{"compound": "magnesium-doped CuGaO2 with a dopant concentration of 10^20.7 cm⁻³, grown at 1100 °C with anion and copper shares of 1 and 1 respectively", "method": "Our DFT code (r2SCAN)", "log10 of the hole concentration in cm⁻³": 20.30, "EA − EV [eV]": 0.452, "log₁₀ of the concentration of compensating charges in cm⁻³": 16.2}
{"compound": "Er3Pt2", "space_group": "P-3m1", "system": "compare: mixture", "method": "LDA against the same mixture", "LDA decomposition energy (compound minus competing-phase mixture) [meV per atom]": 34}
{"compound": "Cs2Sn2O3", "space_group": "Pmn2_1", "method": "r2SCAN+rVV10", "E_exf per unit area [meV/Å²]": 17.4}
{"compound": "lithium orthoantimonate (Li3SbO4)", "space_group": "P2/c", "method": "r2SCAN meta-GGA", "density ρ [g/cm3]": 4.55, "ΔE vs. competing phases [meV per atom]": -42, "atomization energy per atom [eV per atom]": 4.35}
{"compound": "4H-SiC crystal grown in hydrogen (10^−1 bar, 2200 °C, anion share 0.5) with Al incorporated at 10^19.95 cm⁻³", "method": "VASP (PBEsol)", "remark": "hydrogen from H2 or its compound with the anion, whichever gives it the lower chemical potential", "log10 of the hole concentration in cm⁻³": 19.32, "log₁₀ of the concentration of compensating charges in cm⁻³": 16.25, "supersaturation expressed as a chemical potential difference [eV]": -0.662}
{"compound": "diffused junction in Ge (N_Ga = 4×10²⁰ cm⁻³ in a 30 nm starting layer, substrate N_P = 1×10¹⁷ cm⁻³, T_anneal = 700 °C, t_anneal = 0.3 s)", "method": "VASP (LDA)", "active dopant concentration at the surface [10¹⁹ cm⁻³]": 32.6}
{"compound": "Zr8P9Se7", "space_group": "P4mm", "method": "r2SCAN+rVV10", "atomic volume [Å³/atom]": 18}
{"compound": "Sc3Si5–Si junction with doping density N = 3 × 10²⁰ cm⁻³", "method": "Our DFT code (r2SCAN)", "electron barrier height [eV]": 0.0390, "penetration of EF into the bands of the slab [eV]": 0.00, "log₁₀ ρc (n-type) [Ω cm²]": -9.37}
{"compound": "K3BaH5", "space_group": "P-3m1", "method": "r2SCAN meta-GGA", "formation energy [eV per atom]": -0.4}
{"compound": "KNb(BO3)2", "space_group": "R-3", "method": "r2SCAN+U, scaled to measurement", "Mn⁴⁺ ²E emission energy (r2SCAN+U) [eV]": 1.81}
{"compound": "(CH3)2Si[N(CH3)2]2 at T = 200 °C", "method": "B3LYP-D3(BJ)", "TS energy on the oxide surface [eV]": 0.30, "reaction energy on oxide [eV]": -0.85}
{"compound": "CaCrO4", "space_group": "I41/a", "method": "r2SCAN meta-GGA", "magnetic moment per atom [μ_B/atom]": 0.0}
{"compound": "NV defect (q = −1) in 3C-SiC with strain components of −1%, −1% and −1%", "method": "r2SCAN with broken-symmetry determinants", "energy of the singlet state above the triplet [eV]": 0.20}
{"compound": "NdNiGe", "space_group": "P4/nmm", "method": "r2SCAN meta-GGA", "atomic volume [Å³/atom]": 20}
{"compound": "BaBe2Ge2", "space_group": "I4/mmm", "system": "(001) facet", "method": "DFT (PBE)", "specific surface energy [J/m²]": 0.7}
{"compound": "GaAs doped to 10^16.4 cm⁻³ with germanium, grown at 900 °C in 10^−3.5 bar of hydrogen with the anion chemical potential a fraction 0 of the way from the anion-poor to the anion-rich limit, and subsequently annealed at 350 °C", "method": "Our DFT code (r2SCAN)", "remark": "an upper limit", "log₁₀ of the concentration of compensating charges in cm⁻³": 12}
{"compound": "Ge(111) surface with 2/3 ML of As and 1/3 ML of P at a strain of +0.7%", "method": "DFT (PBEsol)", "surface grafting energy [eV per site]": 0.338}
{"compound": "Zr3RhIr2Sn3", "space_group": "P-6", "method": "r2SCAN meta-GGA", "atomic volume [Å³/atom]": 19}
{"compound": "SmTc2B2", "space_group": "Fddd", "method": "r2SCAN meta-GGA", "density ρ [g/cm3]": 8.10, "ΔE vs. competing phases [meV per atom]": 91, "electronic DOS g(EF) [per eV per atom]": 0.49}
{"compound": "CuGa5Te8", "space_group": "P-42m", "method": "r2SCAN+rVV10", "atomic volume [Å³/atom]": 30}
{"compound": "PdBi2", "space_group": "I4/mmm", "system": "compare: structure", "observed": "band gap = 0 eV (a metal, no gap)", "method": "DFT (PBEsol)", "PBEsol band gap [eV]": 0.00}
{"compound": "MgAu2", "space_group": "I4/mmm", "system": "(112) facet", "method": "r2SCAN meta-GGA", "WF [eV]": 4.2}
{"compound": "CsNaTiO3", "space_group": "Cmcm", "method": "r2SCAN meta-GGA", "magnetic moment per atom [μ_B/atom]": 0.0}
{"compound": "thallium pyrovanadate (Tl4V2O7)", "space_group": "P-3m1", "method": "r2SCAN+rVV10", "magnetic moment per atom [μ_B/atom]": 0.0}